PBE gives InGaAs₂ (space group P4̄m2, No. 115) (on the lattice of InGaP2) a Voigt–Reuss–Hill shear modulus of 31.83 GPa, an isotropic Young's modulus in the Voigt–Reuss–Hill (VRH) scheme of 85.66 GPa, a single-crystal elastic constant C11 of 143.5 GPa, a single-crystal elastic constant C12 of 53.62 GPa and a single-crystal elastic constant C13 of 78.79 GPa.
PBE+D3 predicts that LuAl3O6 (space group R3) (+2.25% biaxial strain in the (11-20) plane, other dimensions held) has a CBM effective mass of 0.35 mₑ.
Experiment gives SrSi2 (I41/amd) a formation enthalpy of -120.9 kJ/mol (298 K, Knudsen effusion mass spectrometry and weight loss). PBEsol predicts that SrSi₂ (space group P4₁32, No. 213) has a ΔEf of -0.41 eV atom⁻¹.
SCAN predicts that RuCo₂PdSi₈ (space group P4/mmm, No. 123) (remark: doubtful: it includes the strain energy of another functional's geometry) has a ΔEf of -0.35 eV atom⁻¹.
PBEsol predicts that Ga₃PAs₂ (space group I4̄m2, No. 119) (on the lattice of Al3PAs2) has a lowest zone-centre optic mode frequency (negative when imaginary) of 72.20 cm⁻¹.
PBE gives TiSi3O8 (space group C2/m) an atomic volume of 8.7 Å³ per atom.
PET-OMat-S (machine-learned potential) gives Sn₂GeSiO₈ (space group P4̄m2, No. 115) (remark: without LO-TO splitting) a top zone-centre optical mode of 1076 cm⁻¹.
PBEsol predicts that cubic AlLaO3 (space group Pm-3m) (+2% uniaxial strain along [110]) has a strain energy Es of 4.388 meV per atom and a uniaxial tensile stress (negative in compression) of 6.716 GPa.